Calculated properties

LiBe₂AlGe₄S₈Cl₈ (space group P1) was studied in DFT (r2SCAN), where its K_0 equals 16 GPa.
InSiPS (space group P1) was studied in HSE06 with spin-orbit coupling where it matters, at 300 K, where its density of states effective mass for electrons m_de with the HSE06 hybrid functional equals 0.84 m_0.
Within r2SCAN+rVV10, K2NiF4-type rubidium tetrachlorocadmate is found to have a volume of 30.8 A^3/atom.
Within DFT (r2SCAN), Be₆Al₆C₃Se₅S₄ (space group P4̄m2) is found to have a Debye velocity v_D of 4.91 km s⁻¹, a longitudinal sound velocity along the fastest direction of 8.06 km s⁻¹, a minimum sound velocity over all directions of 3.58 km s⁻¹, a Z_ac (polycrystalline) of 25.4 MRayl and a Cahill's glass limit of the phonon thermal conductivity at 300 K of 1.17 W/(m K).
the indium telluride In₆Te₅ (space group R3̄m) was studied in r2SCAN+rVV10, where its shear modulus of elasticity equals 13 GPa and its Young's modulus equals 34 GPa.
Within phonons alone in r2SCAN, at 300 K, Sc3ZrN4 (space group Pm-3m) is found to have a mean free path of conduction electrons at 300 K with the r2SCAN meta-GGA of 16.4 nm.
Within r2SCAN+rVV10, Sr4PtAs2 (space group I-42d) is found to have a shear modulus of elasticity of 25 GPa and a Young's modulus of 63 GPa.
Within hybrid DFT (HSE06), Zn₄H₂SCl₄ (space group P3m1) is found to have a net spin moment of 0.00 Bohr magnetons per atom.
Mg3GeN (space group Pm-3m) was studied in DFT (r2SCAN), where its K_0 equals 87 GPa.
the rubidium manganese oxide RbMn₄O₈ (space group C2/m) was studied in Boltzmann equation in the hybrid HSE06 (remark: without scattering by spins), where its ratio of the largest to the smallest principal lattice thermal conductivity at 300 K calculated with the HSE06 hybrid functional equals 11.0, its HSE06 lattice thermal conductivity along the least conductive direction at 300 K equals 1.24 W/(m K) and its average lattice thermal conductivity at 300 K from the Boltzmann transport equation (HSE06) equals 8.75 W/(m K).
Within Boltzmann equation in the hybrid HSE06, Te2O5 (space group Pna21) (temperature: 300) is found to have a mean phonon Γ/ω (HSE06, 300 K) of 1.5 % and a relative weight of the Wigner coherence term in κ_lat at 300 K (BTE with the HSE06 hybrid functional) of 5.17 %.
Within DFT (r2SCAN), ThCu2Si2 (space group I4/mmm) is found to have a K_0 of 138 GPa.
Within Boltzmann equation in the hybrid HSE06, LiCo4AlO8 (space group F-43m) (temperature: 300) is found to have an average lattice thermal conductivity at 300 K (HSE06) of 77.5 W/(m K), a LTC in the most thermally resistive direction at 300 K from the phonon Boltzmann equation at the HSE06 level of 77.49 W/(m K), a lattice thermal conductivity anisotropy ratio κ_max/κ_min at 300 K (BTE, HSE06) of 1.00, an avg. phonon linewidth/frequency (300 K, BTE, HSE06) of 0.26 % and a relative weight of the Wigner coherence term in κ_lat at 300 K (BTE with the HSE06 hybrid functional) of 0.53 %.
Within DFT (PBEsol), intermetallic Sc₄MgTiOs₄ (space group P4/m) is found to have a crystallographic density D_x of 10.16 g/cm³ and a DOS at E_F of 0.60 per eV per atom.
Within DFT (r2SCAN), Zn3BeSi2O8 (space group C2) is found to have a K_0 of 160 GPa.
Within r2SCAN+rVV10, the strontium zinc antimonide SrZn₂Sb₂ (space group Pnma) (temperature: 300) is found to have a largest principal value of the r2SCAN BTE lattice thermal conductivity tensor at 300 K of 1.66 W/(m K), a Tr(κ_L)/3 of the isotopically pure material at 300 K (BTE, r2SCAN functional) of 1.03 W/(m K), a Γ_4ph/Γ_total of heat-carrying phonons at 300 K (r2SCAN, BTE) of 12.6 %, a Λ_50 at 300 K (phonon BTE, r2SCAN) of 6.6 nm, a lattice thermal conductivity κ_a at 300 K from r2SCAN BTE calculations of 0.66 W/(m K) and a b-axis lattice thermal conductivity at 300 K from the Boltzmann transport equation with r2SCAN of 1.66 W/(m K). Measurements on SrZn2Sb2 (P-3m1) find a thermal conductivity of 2.18 W/(m K) (295 K, less the electrons' part, published total).